Simulation summary

When ReSTe (F-43m, no. 216) is calculated with r2SCAN, the volume is 21.7 Å³/atom. As measured, it has a volume of 21.11 Å³/atom (296 K, diffraction).
We ran SevenNet-0+D3(BJ) (machine-learned potential) on HgCdZnTe<sub>3</sub> (P3m1, no. 156) and found that its volume is 32.5 Å³/atom.
We ran PET-OMAD-S (machine-learned potential) on Li2BiSbS4 (Pmma) (at 1 GPa) and found that its volume is 19.9 Å³/atom.
We ran PBEsol on In<sub>2</sub>PAs (P-4m2, no. 115) and found that its volume is 26.6 Å³/atom.
We ran PBEsol on La<sub>4</sub>O<sub>3</sub>S<sub>3</sub> (P2/m, no. 10) and found that its volume is 21.1 Å³/atom.
We ran CHGNet 0.3.0 (machine-learned potential) on germanium nitride (Ge<sub>3</sub>N<sub>4</sub>) (P31c, no. 159) (biaxially strained by -1.5% in the (11-20) plane) and found that its volume is 12.6 Å³/atom.
When titanium dibromide (TiBr<sub>2</sub>) (Fm-3m, no. 225) is calculated with r2SCAN, the volume is 25.0 Å³/atom.
We ran PET-OMAD-S+D3(BJ) (machine-learned potential) on GeSbSe (Pnna, no. 52) (biaxially strained by -1.5% in the (001) plane) and found that its volume is 26.3 Å³/atom.
We ran MACE-MPA-0 (machine-learned potential) on IrPd<sub>3</sub>Si<sub>4</sub> (Pm, no. 6) and found that its volume is 14.7 Å³/atom.
When NiRu (Pm-3m, no. 221) (pressurized to 1.5 GPa) is calculated with PBE, the volume is 12.3 Å³/atom.
We ran SevenNet-l3i5 (machine-learned potential) on CoPtNi<sub>2</sub>Si<sub>4</sub> (Pm, no. 6) ([001] axis strained uniaxially by +2%) and found that its volume is 12.9 Å³/atom.
We ran PBE+D3 on cerium monocarbide (CeC) (Fm-3m, no. 225) and found that its volume is 17.1 Å³/atom.
We ran MACE-MPA-0 (machine-learned potential) on Sn<sub>3</sub>SSe<sub>2</sub> (P-3m1, no. 164) and found that its volume is 26.8 Å³/atom.
When Zr<sub>6</sub>AlSiC<sub>4</sub> (P-6m2, no. 187) is calculated with optB88-vdW, the volume is 15.6 Å³/atom.
When pyrochlore Sc2Si2O7 (Fd-3m) (at 6 GPa) is calculated with CHGNet 0.3.0 (machine-learned potential), the volume is 9.1 Å³/atom. In experiments on Sc2Si2O7 (C2/m) at ambient pressure, the volume is 11.47 Å³/atom (diffraction).
When AuMn (Pm-3m, no. 221) is calculated with WC (remark: not the ground state), the volume is 16.0 Å³/atom.
When MgPbO<sub>2</sub> (P4mm, no. 99) is calculated with rev-vdW-DF2, the volume is 17.7 Å³/atom.
We ran PBEsol on TlIn<sub>2</sub> (P6/mmm, no. 191) and found that its volume is 27.1 Å³/atom.
We ran PBEsol on ScTaNb2Mn2 (Imm2) (-3% biaxial strain in the (001) plane) and found that its volume is 15.5 Å³/atom.
We ran LDA on nickel monosilicide (NiSi) (Pmmn, no. 59) and found that its volume is 11.0 Å³/atom. Experiment gives NiSi (Pnma) a volume of 12.10 Å³/atom (diffraction).
We ran PBEsol on Al5PAs4 (R3m) (+0.5% biaxial strain in the (0001) plane) and found that its volume is 22.6 Å³/atom.
When Hf2MoN3 (P-3m1) (+2.4% biaxial strain in the (0001) plane) is calculated with r2SCAN, the volume is 11.3 Å³/atom.
We ran PET-OMat-S (machine-learned potential) on aluminum oxide (Al<sub>2</sub>O<sub>3</sub>) (Pna2<sub>1</sub>, no. 33) (biaxially strained by -1.2% in the (010) plane) and found that its volume is 9.1 Å³/atom. Experimentally, unstrained Al2O3 (Pna21) has a volume of 9.03 Å³/atom (diffraction).
When TiWZrC2 (R3m) is calculated with r2SCAN, the volume is 12.8 Å³/atom.
We ran PBEsol on Ti2VC2N (I4mm) and found that its volume is 9.3 Å³/atom.
We ran r2SCAN on LiIrGa<sub>2</sub> (Fm-3m, no. 225) (biaxially strained by +1.5% in the (001) plane) and found that its volume is 13.8 Å³/atom. In the lab, unstrained LiIrGa2 (Fm-3m) shows a volume of 13.53 Å³/atom (diffraction).
We ran PBEsol on MnCr2O4 (Fd-3m) (remark: not the ground state) and found that its volume is 10.6 Å³/atom. Experimentally, MnCr2O4 (Fd-3m) has a volume of 10.72 Å³/atom (diffraction).
We ran PBEsol on ScInN2 (R-3m) (-0.8% biaxial strain in the (0001) plane) and found that its volume is 11.7 Å³/atom.
When CrWN<sub>2</sub> (Pmm2, no. 25) ([010] axis strained uniaxially by -2%) is calculated with PBEsol, the volume is 8.9 Å³/atom.
When orthorhombic tridymite (silica) (C222<sub>1</sub>, no. 20) ([010] axis strained uniaxially by +4.5%) is calculated with CHGNet 0.3.0 (machine-learned potential), the volume is 16.3 Å³/atom. Experiment gives unstrained SiO2 (C2221) a volume of 15.08 Å³/atom (diffraction).
We ran PBE on ZrMoSi4 (P2) (+1.6% uniaxial strain along [001]) and found that its volume is 15.2 Å³/atom.
When sodium telluride (Na<sub>2</sub>Te) (P6<sub>3</sub>/mmc, no. 194) is calculated with LDA, the volume is 25.6 Å³/atom. When Na2Te (Fm-3m) is measured, the volume is 32.60 Å³/atom (diffraction).